First-principles data

crystal; symmetry; theory; remark; theoretical energy gap [eV]; experiment
Cu2CdSnTe2Se2; Fmm2, no. 42; HSE06; -; 0.5; -
In2BiAs; I-42d, no. 122; HSE06+D3; -; 0.0; -
AuAsS; P21, no. 4; HSE06; -; 0.0; -
TmMn6Ge6; P6/mmm, no. 191; r²SCAN; 4f levels left out; 0.0; -
Nd5ZnSe4; I4/m, no. 87; r²SCAN+rVV10; 4f levels left out; 0.0; -
BaAu2Se2; I41/amd, no. 141; HSE06; -; 2.4; -
AuIn5Se4S4; Cmm2, no. 35; DD-r²SCANH with spin-orbit coupling; -; 1.3; -
Ba2Ta2O7; Cmcm, no. 63; an optimally tuned hybrid with spin-orbit coupling; -; 5.0; -
Na2Ti3O7; P21/m, no. 11; r²SCANh; -; 4.5; optical gap = 3.7 eV (pristine, undoped, UV-vis diffuse reflectance)
Cs2Li3GaO4; Ibam, no. 72; HSE06; -; 5.5; -
triclinic La2W2O9; -; r²SCANh; -; 4.3; -
Cs2TiO3; Cmcm; HSE06; -; 5.0; -
SrCaGe; Pnma, no. 62; r²SCANh; -; 1.1; -
ferroelectric LiTaO3; -; HSE06; -; 5.4; band gap = 4.8 eV
ZnCr3(SO4)6; R3, no. 146; r²SCAN+U; -; 0.0; -
RbGa3; I-4m2, no. 119; HSE06; -; 0.6; -
Ba3Pt4Bi4; Imm2, no. 44; r²SCAN+rVV10; -; 0.0; -
Ra3Sc4O9; R-3m, no. 166; HSE06; -; 5.1; -
BaCaSi; Pnma, no. 62; HSE06; -; 0.7; -
V2O5; C2/m, no. 12; TASK; -; 2.2; V2O5 (orthorhombic, Pmmn): optical gap = 2.2 eV (single crystal, optical absorption edge)
MgZn7Se8; C2, no. 5; r²SCAN; -; 2.0; -
LaHBr2; P63/mmc, no. 194; HSE06+D3; -; 4.8; -
Cu2BeGeTe4; I-4, no. 82; HSE06; -; 0.8; -
Sc4HfN4; I4/m, no. 87; r²SCAN; -; 0.0; -
Na9ScMo6O24; R-3, no. 148; HSE06; -; 5.7; -
CuMg2InS4; I-42m, no. 121; HSE06; -; 2.5; -
Li2IrIn; F-43m, no. 216; r²SCAN; -; 0.0; -
pyrite-type RhO2; -; HSE06; -; 0.0; -
Sc4SeS5; C2/m, no. 12; HSE06; -; 0.9; -
SrY2O4; Pnma, no. 62; DD-r²SCANH with spin-orbit coupling; -; 6.5; band gap = 6.1 eV (vacuum-ultraviolet reflectance)
SrZnOSe; P63mc, no. 186; HSE06; -; 3.2; -
Sr3Al2P4; C2/c, no. 15; HSE06; -; 2.0; -